First-principles data

According to DFT (PBEsol), zinc-blende GaSb (F-43m) (+4.5% shear strain between [110] and [001]) (remark: without LO-TO splitting) has a top zone-centre optical mode of 221 cm^-1. In experiments on GaSb (F-43m), the highest zone-centre phonon is 226 cm⁻¹ (by Raman scattering, on a bulk sample). According to DFT-LDA, chalcopyrite ZnGeSb₂ (ε_biax = +1.5% in the (001) plane) (remark: without LO-TO splitting) has a top zone-centre optical mode of 225 cm^-1. According to r2SCAN meta-GGA, ScZrRuPt (No. 216) (ε_biax = -1% in the (001) plane) (remark: without LO-TO splitting) has a top zone-centre optical mode of 250 cm^-1. According to MACE-MPA-0+D3(BJ) (machine-learned potential), AgNCO (No. 63) (ε_biax = +2% in the (100) plane) (remark: doubtful: it relaxed to a cell whose proportions differ from the given one's by over 8%; without LO-TO splitting) has a top zone-centre optical mode of 2021 cm^-1. According to HSE06 hybrid DFT, ScZrRuCo (No. 99) (ε_biax = -2.4% in the (100) plane) (remark: without LO-TO splitting) has a top zone-centre optical mode of 341 cm^-1. According to vdW-DF3-opt1, BNbO4 (I-4) (remark: without LO-TO splitting) has a top zone-centre optical mode of 1090 cm^-1. According to DFT (PBEsol), LuSbO₄ (No. 88) (lattice parameters set to LaSbO₄ values) (remark: without LO-TO splitting) has a top zone-centre optical mode of 611 cm^-1. According to PET-OMat-S (machine-learned potential), Ta₃WMo₂ (No. 123) (remark: without LO-TO splitting) has a top zone-centre optical mode of 219 cm^-1. According to DFT (PBEsol), Ti₃MoC₃N (No. 160) (remark: without LO-TO splitting) has a top zone-centre optical mode of 710 cm^-1. At the DFT (PBEsol) level, RbAgPtF6 (P312) (remark: without LO-TO splitting) shows a top zone-centre optical mode of 566 cm^-1. According to r2SCAN meta-GGA, SnHg₂Cd₂S₅ (No. 44) (remark: without LO-TO splitting) has a top zone-centre optical mode of 276 cm^-1. At the MACE-MPA-0 (machine-learned potential) level, NiGa (No. 63) (lattice parameters set to NbGa values) (remark: without LO-TO splitting) shows a top zone-centre optical mode of 180 cm^-1. At the PET-OMAD-S (machine-learned potential) level, MoRu (Pmma) (remark: without LO-TO splitting) shows a top zone-centre optical mode of 230 cm^-1. At the DFT (PBEsol) level, Cs₂RbAsF₆ (No. 225) (remark: without LO-TO splitting) shows a top zone-centre optical mode of 473 cm^-1. At the r2SCAN meta-GGA level, BeZnTe2 (I-42d) (remark: without LO-TO splitting) shows a top zone-centre optical mode of 463 cm^-1. At the rVV10 level, YHBr₂ (No. 194) (ε_biax = +1.2% in the (0001) plane) (remark: without LO-TO splitting) shows a top zone-centre optical mode of 1037 cm^-1.